the learned potential PET-MAD, at its own relaxed structure and not DFT's predicts that GaBH$_4$ (Pmn2$_1$, No. 31) has an average atomic volume calculated with a machine-learning force field (MLFF) of 11.43 Å^3/atom, a formation energy calculated with a machine-learned force field (MLFF) of 0.072 eV atom⁻¹ and an energy with respect to competing phases using a machine-learning interatomic potential of 122 meV per atom.
the learned potential PET-MAD, at its own relaxed structure and not DFT's gives Li2RhH7 (Fmm2) an average atomic volume calculated with a machine-learning force field (MLFF) of 7.63 Å^3/atom, a formation energy calculated with a machine-learned force field (MLFF) of -0.274 eV atom⁻¹ and an energy with respect to competing phases using a machine-learning interatomic potential of 40 meV per atom.
the learned potential PET-MAD, at its own relaxed structure and not DFT's gives BiAuCaBa (P4/nmm, No. 129) an average atomic volume calculated with a machine-learning force field (MLFF) of 31.69 Å^3/atom, a formation energy calculated with a machine-learned force field (MLFF) of -0.982 eV atom⁻¹ and an energy with respect to competing phases using a machine-learning interatomic potential of 43 meV per atom.
the learned potential PET-MAD, at its own relaxed structure and not DFT's gives LiIrZn2 (R-3m) an average atomic volume calculated with a machine-learning force field (MLFF) of 14.17 Å^3/atom, a formation energy calculated with a machine-learned force field (MLFF) of -0.179 eV atom⁻¹ and an energy with respect to competing phases using a machine-learning interatomic potential of 181 meV per atom.
the learned potential PET-MAD, at its own relaxed structure and not DFT's predicts that SrCO3 (Cmc21) has an average atomic volume calculated with a machine-learning force field (MLFF) of 12.55 Å^3/atom, a formation energy calculated with a machine-learned force field (MLFF) of -2.485 eV atom⁻¹ and an energy with respect to competing phases using a machine-learning interatomic potential of 66 meV per atom. In the lab, SrCO3 (Pnma) shows a volume of 12.95 Å³/atom (diffraction). In the lab, SrCO3 (strontianite, Pnma) shows a formation enthalpy of -1218 kJ/mol (298 K).
the learned potential PET-MAD, at its own relaxed structure and not DFT's predicts that GaCaSi (I$\bar{4}$m2, No. 119) has an average atomic volume calculated with a machine-learning force field (MLFF) of 20.96 Å^3/atom, a formation energy calculated with a machine-learned force field (MLFF) of -0.510 eV atom⁻¹ and an energy with respect to competing phases using a machine-learning interatomic potential of 35 meV per atom.
the learned potential PET-MAD, at its own relaxed structure and not DFT's predicts that Li7Zn5Pb3 (P-43m) has an average atomic volume calculated with a machine-learning force field (MLFF) of 17.82 Å^3/atom, a formation energy calculated with a machine-learned force field (MLFF) of -0.241 eV atom⁻¹ and an energy with respect to competing phases using a machine-learning interatomic potential of 54 meV per atom.
the learned potential PET-MAD, at its own relaxed structure and not DFT's gives Ir2Ge3Sb3 (R3) an average atomic volume calculated with a machine-learning force field (MLFF) of 22.73 Å^3/atom, a formation energy calculated with a machine-learned force field (MLFF) of -0.138 eV atom⁻¹ and an energy with respect to competing phases using a machine-learning interatomic potential of 157 meV per atom.
the learned potential PET-MAD, at its own relaxed structure and not DFT's gives Be$_2$WC$_2$ (P6$_3$/mmc, No. 194) an average atomic volume calculated with a machine-learning force field (MLFF) of 8.16 Å^3/atom, a formation energy calculated with a machine-learned force field (MLFF) of -0.219 eV atom⁻¹ and an energy with respect to competing phases using a machine-learning interatomic potential of 22 meV per atom.
the learned potential PET-MAD, at its own relaxed structure and not DFT's gives BeCuTl$_2$F$_6$ (P2$_1$/m, No. 11) an average atomic volume calculated with a machine-learning force field (MLFF) of 15.74 Å^3/atom, a formation energy calculated with a machine-learned force field (MLFF) of -2.311 eV atom⁻¹ and an energy with respect to competing phases using a machine-learning interatomic potential of 44 meV per atom.
the learned potential PET-MAD, at its own relaxed structure and not DFT's gives Os2Zn3 (R-3m) an average atomic volume calculated with a machine-learning force field (MLFF) of 14.04 Å^3/atom, a formation energy calculated with a machine-learned force field (MLFF) of 0.044 eV atom⁻¹ and an energy with respect to competing phases using a machine-learning interatomic potential of 84 meV per atom.
the learned potential PET-MAD, at its own relaxed structure and not DFT's gives Ir$_4$Ge$_9$Te$_3$ (R3, No. 146) an average atomic volume calculated with a machine-learning force field (MLFF) of 22.28 Å^3/atom, a formation energy calculated with a machine-learned force field (MLFF) of -0.181 eV atom⁻¹ and an energy with respect to competing phases using a machine-learning interatomic potential of 110 meV per atom.
the learned potential PET-MAD, at its own relaxed structure and not DFT's gives BaPd2Pb (R-3m) an average atomic volume calculated with a machine-learning force field (MLFF) of 23.88 Å^3/atom, a formation energy calculated with a machine-learned force field (MLFF) of -0.554 eV atom⁻¹ and an energy with respect to competing phases using a machine-learning interatomic potential of 38 meV per atom.
the learned potential PET-MAD, at its own relaxed structure and not DFT's predicts that AgCuS (P1) has an average atomic volume calculated with a machine-learning force field (MLFF) of 17.22 Å^3/atom, a formation energy calculated with a machine-learned force field (MLFF) of -0.123 eV atom⁻¹ and an energy with respect to competing phases using a machine-learning interatomic potential of 59 meV per atom. Experiment gives AgCuS (Pmc21) a volume of 17.63 Å³/atom (120 K, diffraction).
the learned potential PET-MAD, at its own relaxed structure and not DFT's predicts that Al$_3$Pt$_2$Ru (P$\bar{3}$m1, No. 164) has an average atomic volume calculated with a machine-learning force field (MLFF) of 13.98 Å^3/atom, a formation energy calculated with a machine-learned force field (MLFF) of -0.980 eV atom⁻¹ and an energy with respect to competing phases using a machine-learning interatomic potential of 35 meV per atom.
the learned potential PET-MAD, at its own relaxed structure and not DFT's predicts that Tl2HgF6 (P4/mmm) has an average atomic volume calculated with a machine-learning force field (MLFF) of 19.43 Å^3/atom, a formation energy calculated with a machine-learned force field (MLFF) of -1.814 eV atom⁻¹ and an energy with respect to competing phases using a machine-learning interatomic potential of 15 meV per atom.